Calculated properties

Task: estimate the PET-MAD-S 1.6 (machine-learned potential) result for rhombohedral PbGeSi₄N₈ (R3m).
Answer: bulk modulus 235 GPa

Q: What does rev-vdW-DF2 give for monoclinic PbGeSSe (Pm) (under biaxial strain of +2.4% in the (001) plane, other dimensions fixed)?
A: The energy relative to the unstrained cell is 7.917 meV/atom and the mean in-plane stress, positive in tension is 2.058 GPa.

Task: estimate the PBE result for orthorhombic MnCoPdNi (Pmm2) (+2% equibiaxial strain in (010)).
Answer: volume 13.0 Å³ per atom

Task: estimate the PBE result for monoclinic CdHg₅Te₆ (Pm).
Answer: theoretical band gap 0.00 eV

Task: estimate the HSE06@PBE result for B1 strontium sulfide.
Answer: theoretical smallest direct gap 4.062 eV
Experiment gives it a smallest direct gap of 4.83 eV (NaCl type, single crystal, 2 K, direct gap at X point).

Q: What does PBE0 give for trigonal La₃GdO₆ (P3m1)?
A: The largest spin moment on one atom is 6.846 μB.

Q: What does PET-OMat-S (machine-learned potential) give for cubic lithium arsenide (Fm3̄m)?
A: The shear modulus (Hill average) is 29.95 GPa, the Young's modulus (Hill average) is 71.41 GPa, the elastic constant C11 is 54.47 GPa, the elastic constant C12 is 30.72 GPa and the elastic constant C44 is 54.61 GPa.

Task: estimate the rigid-ion Morse (force field) result for trigonal ordered Mg₀.₃₇₅Zn₀.₆₂₅O (P3m1) (P3m1 ordered phase, 38% dissimilar pairs).
Answer: energy relative to the P3m1 order with 25% unlike pairs -0.115 meV/atom

Task: estimate the HSEsol result for matlockite-type SrFCl (P4/nmm).
Answer: theoretical band gap 7.21 eV

Task: estimate the SevenNet-l3i5 (machine-learned potential) result for monoclinic ordered Si₀.₅Sn₀.₅ (Cm) (uniaxially strained by -3% along [010]).
Answer: volume 26.9 Å³ per atom

Q: What does PBE give for monoclinic NaLiAl₂O₄ (C2/m)?
A: The mean electron effective mass is 0.43 electron masses.

Q: What does RPBE give for orthorhombic HfZrW₂O₈ (C222) (remark: doubtful: it includes the strain energy of another functional's geometry)?
A: The formation energy is -2.26 eV per atom.

Q: What does WC give for rock-salt scandium nitride (Fm3̄m) (+3.6% equibiaxial strain in (001))?
A: The theoretical band gap is 0.00 eV.
In experiments on unstrained ScN (rock salt, Fm-3m), the band gap is 1.2 eV (ARPES).

Q: What does PBE give for tetragonal RuIrGeSi (P4mm) (+1% equibiaxial strain in (001))?
A: The density of states within about 0.2 eV of the Fermi level is 0.580 states/eV per atom, the mean Fermi velocity is 4.140 10⁵ m/s, the energy relative to the unstrained cell is 2.967 meV/atom and the mean in-plane stress, positive in tension is 2.746 GPa.

Q: What does PET-MAD-S 1.6 (machine-learned potential) give for rhombohedral ordered SnS₀.₅Se₀.₅ (R3̄m)?
A: The bulk modulus is 52 GPa.

Q: What does SevenNet-0 (machine-learned potential) give for rhombohedral InGa₂N₃ (R3) (+2.4% equibiaxial strain in (0001))?
A: The volume is 13.5 Å³ per atom.

Q: What does PBEsol give for LiNO3 (R-3c) (+1% uniaxial strain along [11-20])?
A: The static dielectric constant is 7.1.

Q: What does EAM (force field) give for orthorhombic FeCoPt₂ (Pmmm)?
A: The lowest optical phonon at the zone centre (negative if imaginary) is 70.32 cm⁻¹.

Task: estimate the HSE06 result for hexagonal Mn₃TlTe₃ (P6₃/m).
Answer: net magnetic moment 0.53 μB per atom

Q: What does LDA give for trigonal InBPAs (P3m1) (+0.8% equibiaxial strain in (101̄0))?
A: The volume is 18.7 Å³ per atom.

Task: estimate the PBE result for orthorhombic ordered Sn₀.₅Si₀.₅Se₂ (Cmmm).
Answer: density of states within about 0.2 eV of the Fermi level 0.296 states/eV per atom

Task: estimate the PBE result for tetragonal Hf₃SnS₈ (P4̄m2).
Answer: density 5.964 g/cm³, mean distance to the nearest neighbour 2.519 Å, lattice constant a 4.374 Å, lattice constant c 13.25 Å and mean distance from the Sn site to its 4 nearest neighbours 2.570 Å

Task: estimate the r2SCAN result for monoclinic ZrWSn₂Se₄S₄ (C2/m) (+1.5% equibiaxial strain in (100)) (remark: doubtful: the average over energy may be far from the value at the Fermi level itself, and can even change the other way).
Answer: density of states within about 0.4 eV of the Fermi level 0.384 states/eV per atom

Q: What does MACE-MPA-0 (machine-learned potential) give for rhombohedral GeSi₃C (R3m)?
A: The formation energy is 0.32 eV per atom.